hexagonal LiI, +1.2% biaxial strain parallel to (0001) | PBE | cell length a 4.621 Å | lattice parameter c 7.324 Å | theoretical density 3.283 g/cm^3 | average nearest-neighbor distance 2.796 Å | shortest center-to-vertex distance in the I coordination polyhedron 2.796 Å | maximum distance from I to its first-shell neighbors 2.805 Å [measured: LiI (P63mc): a = 4.514, c = 7.311 Å (film, X-ray diffraction); unstrained LiI (Fm-3m): density 4.06 g/cm³ (activated scintillator)]
MoSSe (P-6m2), +2.4% biaxial strain parallel to (0001) | PBE+D3(BJ) | cell length a 3.286 Å | lattice parameter c 12.28 Å | theoretical density 5.986 g/cm^3 | average nearest-neighbor distance 2.480 Å | shortest center-to-vertex distance in the Mo coordination polyhedron 2.433 Å | maximum distance from Mo to its first-shell neighbors 2.528 Å
Sn7Mn2Sc3 (Cmmm) | PBE | cell length a 4.809 Å | length of lattice vector b 27.57 Å | lattice parameter c 4.226 Å
Ti7CN6 (R-3m) | r2SCAN | cell length a 3.002 Å | lattice parameter c 51.48 Å | theoretical density 5.344 g/cm^3 | average nearest-neighbor distance 2.117 Å | shortest center-to-vertex distance in the C coordination polyhedron 2.122 Å | maximum distance from C to its first-shell neighbors 2.122 Å
Co4BaAs6 (C2/c) | PBE | cell length a 8.523 Å | length of lattice vector b 8.130 Å | lattice parameter c 11.20 Å | lattice angle β of the conventional cell 97.80 °
ordered Sc0.5In0.375Al0.125N (Pm) | r2SCAN | cell length a 5.534 Å | length of lattice vector b 3.200 Å | lattice parameter c 10.58 Å | theoretical density 5.964 g/cm^3 | average nearest-neighbor distance 2.217 Å | lattice angle β of the conventional cell 99.89 °
Ga2AlP3O12 (C2), +3% uniaxial deformation along [010] | PBE | cell length a 8.673 Å | length of lattice vector b 5.173 Å | lattice parameter c 11.14 Å | theoretical density 2.999 g/cm^3 | average nearest-neighbor distance 1.588 Å | shortest center-to-vertex distance in the P coordination polyhedron 1.539 Å
Cd3Se2Te (P63mc) | r2SCAN | cell length a 4.441 Å | lattice parameter c 21.76 Å | theoretical density 5.565 g/cm^3 | average nearest-neighbor distance 2.687 Å
ordered Si0.5Ge0.5 (Ama2) | PBE | cell length a 3.970 Å | length of lattice vector b 11.21 Å | lattice parameter c 7.939 Å | theoretical density 3.785 g/cm^3 | average nearest-neighbor distance 2.402 Å | shortest center-to-vertex distance in the Si coordination polyhedron 2.385 Å
ordered BaZr0.5Ti0.5O3 (P4/mmm) | r2SCAN | cell length a 5.784 Å | lattice parameter c 4.127 Å | theoretical density 6.130 g/cm^3 | average nearest-neighbor distance 2.187 Å | shortest center-to-vertex distance in the Ti coordination polyhedron 1.980 Å | maximum distance from Ti to its first-shell neighbors 2.063 Å
PtHfS4 (P2/m), -2.4% biaxial strain parallel to (100) | rev-vdW-DF2 | cell length a 5.862 Å | length of lattice vector b 3.521 Å | lattice parameter c 5.768 Å | theoretical density 7.005 g/cm^3 | average nearest-neighbor distance 2.444 Å | shortest center-to-vertex distance in the Pt coordination polyhedron 2.416 Å
α-Al, under 3 GPa | r2SCAN | cell length a 3.950 Å | theoretical density 2.909 g/cm^3 | average nearest-neighbor distance 2.793 Å | shortest center-to-vertex distance in the Al coordination polyhedron 2.793 Å | maximum distance from Al to its first-shell neighbors 2.793 Å | (V − V0)/V0 -2.952 % [measured: Al (Fm-3m) at ambient pressure: a = 4.05 Å (99.971% purity); Al (fcc, Fm-3m) at ambient pressure: density 2.7 g/cm³]